Calculated properties

HSE12s run on xenon (#194), at 3 GPa finished: theoretical energy gap = 7.69 eV [expt.: Xe (solid): band gap 9.3 eV (solid, at zero pressure)]
r2SCAN+rVV10 run on PdNb2S6 (#12) finished: theoretical energy gap = 0.00 eV
PBEsol+D3 run on Cl3F (#36) finished: theoretical energy gap = 1.68 eV
PBEsol+SOC run on TiV2MoO6 (R3) (remark: doubtful: the gap is so narrow that the bands may be crossed or inverted) finished: theoretical energy gap = 0.02 eV
LDA (VWN) run on InGa4Sb5 (#119) finished: theoretical energy gap = 0.00 eV
DFT-LDA run on Pb2P2Te5 (#164) (remark: doubtful: the gap is so narrow that the bands may be crossed or inverted) finished: theoretical energy gap = 0.05 eV
HSE run on silver(I) arsenate (#218), under biaxial strain of +3% in the (001) plane finished: theoretical energy gap = 1.21 eV [expt.: unstrained Ag3AsO4 (P-43n): band gap 1.6 eV (powder)]
mTASK run on Ba4SeTe3 (#47), at 4.5 GPa finished: theoretical energy gap = 3.08 eV
HSE run on K3GeSe3 (#12), under biaxial strain of -3.6% in the (010) plane finished: theoretical energy gap = 2.91 eV
r2SCAN+D3(BJ) run on CdZn2HgSeTe3 (#8) finished: theoretical energy gap = 0.78 eV
HSE run on Ba2Ni2In (#166), at 4 GPa finished: theoretical energy gap = 0.00 eV
HSE run on BeCdSe2 (P-4m2), +1% biaxial strain in the (001) plane, other dimensions held finished: theoretical energy gap = 2.45 eV
HSE run on GaPV2O8 (#12) finished: theoretical energy gap = 2.13 eV
rMGGAC run on La2Rh (#166), under biaxial strain of -1.6% in the (0001) plane finished: theoretical energy gap = 0.00 eV
GGA-PBEsol run on ZrNbMo2N4 (#25) finished: theoretical energy gap = 0.00 eV
rMGGAC run on magnesium indium telluride (#111) finished: theoretical energy gap = 2.00 eV
HSE run on YNiAuZn (R3m), +2.25% biaxial strain in the (0001) plane, other dimensions held finished: theoretical energy gap = 0.00 eV
r2SCAN+D3(BJ) run on As2Te2Se (#11) finished: theoretical energy gap = 0.00 eV [expt.: As2Te2Se (amorphous): optical gap 0.83 eV (298 K, glass; edge at 15% transmission, 0.178 cm thick (absorption about 8 cm-1), optical transmission)]
rMS-RPBEl run on aluminum monotelluride (#166) finished: theoretical energy gap = 1.24 eV
HSEsol+SOC run on Ca2Ag3La (#123), using the Ca2Mg3La cell parameters finished: theoretical energy gap = 0.00 eV
HISS run on Cd2Al (#189), using the Ag2Al cell parameters finished: theoretical energy gap = 0.00 eV
revTPSS run on Cu2SiS2Te (Imm2) finished: theoretical energy gap = 0.68 eV
HSE run on ScCu4Au (#216), using the ScNi4Au cell parameters finished: theoretical energy gap = 0.00 eV
PBE0-1/3 run on PbSnSSe (#160), under biaxial strain of +1.6% in the (0001) plane (remark: doubtful: the cells may differ in a second way, such as a distortion that only some of them made, so their differences needn't come from the stated change) finished: theoretical energy gap = 1.37 eV